Simulation summary

When Nb2ReS4Se2 (space group No. 156) is calculated with SevenNet-0 (machine-learned potential) (remark: doubtful: it includes the strain energy of another functional's geometry), the E_form is -0.72 eV/atom.

When alpha-lithium nitride is calculated with B1WC, the calculated energy gap is 2.07 eV. Experimentally, it has a band gap of 2.2 eV (300 K).

When C6H2Br2N2O (space group No. 19) (pressure: 3 GPa) is calculated with LDA, the CBM effective mass is 3.22 m_0.

When Ca2PdCuP2 (space group No. 187) (+1% biaxial strain parallel to (0001)) is calculated with r2SCAN, the lattice strain perpendicular to the (0001) planes is -0.641 %.

When PdCu4 (space group Immm) is calculated with PBEsol, the lowest optical phonon frequency at Γ (imaginary shown as negative) is 100.3 cm^-1.

We ran PBEsol on TaCd (space group No. 67) and found that its cell volume per atom is 18.7 Å³/atom.

We ran rev-vdW-DF2 on V2CrS4Se2 (space group No. 156) and found that its net magnetization is 0.16 μ_B/atom.

We ran PET-OMat-S (machine-learned potential) on Y2Ag2Ga3 (space group No. 12) and found that its cell volume per atom is 20.6 Å³/atom.

When ordered InSe0.25S0.75 (space group No. 8) is calculated with LDA, the CBM effective mass is 0.09 m_0.

When CoPdNi2Si4 (space group No. 6) is calculated with LAK, the average DOS within approximately ±0.2 eV of the Fermi level is 0.241 states/eV per atom.

When WMo2S2Se4 (space group No. 8) (biaxially strained by -3.6% in the (001) plane, cell otherwise fixed) is calculated with GFN1-xTB (tight binding) (remark: doubtful: it relaxed to a cell whose proportions differ from the given one's by over 8%), the strain-induced change in total energy is 23.84 meV/atom and the half-trace of the in-plane stress tensor (compression negative) is -6.523 GPa.

When carbon dioxide (space group No. 136) (pressure: 4 GPa) is calculated with r2SCAN+D3(BJ), the cell volume per atom is 11.3 Å³/atom. In experiments on CO2 (Pa-3) at ambient pressure, the volume is 14.82 Å³/atom (150 K, diffraction).

We ran r2SCAN+D3(BJ) on HfSn3S8 (space group No. 156) and found that its mass density is 4.790 g cm⁻³, its mean nearest-neighbor separation is 2.559 Å, its cell length a is 3.648 Å, its lattice constant c is 23.79 Å and its mean Hf-site bond distance (CN = 6) is 2.540 Å.

When C4H9N (space group No. 14) (+6.75% [100]/[010] shear strain) is calculated with rev-vdW-DF2 (remark: doubtful: the cell may not be fully relaxed), the calculated minimum direct band gap is 5.173 eV.

We ran r2SCAN on Ni3Sb (space group No. 194) and found that its cell volume per atom is 12.6 Å³/atom. Experiment gives Ni3Sb (Pmmn) a volume of 13.02 Å³/atom (diffraction).

We ran HSE06 on Mo2W5 (space group R-3m) and found that its C33 is 534.6 GPa, its C44 is 186.4 GPa, its isotropic Poisson ratio (VRH) is 0.272, its polycrystalline longitudinal sound velocity is 5.741 km/s, its isotropic aggregate V_S is 3.212 km/s and its elastic-constant Debye temperature T_D is 425.1 K.

When UCo4Pb (space group F-43m) is calculated with HISS, the calculated energy gap is 0.00 eV.

When CoMn (space group No. 156) (-1.2% biaxial strain parallel to (10-10)) is calculated with CHGNet 0.3.0 (machine-learned potential), the strain-induced change in total energy is 2.755 meV/atom and the half-trace of the in-plane stress tensor (compression negative) is -3.583 GPa.

We ran Stillinger-Weber (force field) on ordered Hg0.25Cd0.75S (space group No. 160) and found that its bulk modulus K is 63 GPa.

We ran PET-OMAD-S+D3(BJ) (machine-learned potential) on Sc2YAlN4 (space group No. 8) (remark: without LO-TO splitting) and found that its highest optical phonon frequency at Γ is 668 cm^-1.

We ran GAM on ScInO3 (space group P2/m) and found that its cell volume per atom is 20.5 Å³/atom.

When TiAgB (space group P-3m1) is calculated with PBEsol+DMFT, the maximum dynamically screened moment of a d shell in the paramagnetic state is 0.113 Bohr magnetons, the maximum equal-time d-shell moment is 1.593 Bohr magnetons and the m*/m_band is 1.116.

We ran MS0 on Ga8P4As3Sb (space group No. 156) (remark: doubtful: the gap is so narrow that the bands may be crossed or inverted) and found that its calculated energy gap is 0.02 eV.

When Pb4GaTaO8 (space group Cmmm) is calculated with MACE-MPA-0 (machine-learned potential), the cell volume per atom is 14.9 Å³/atom.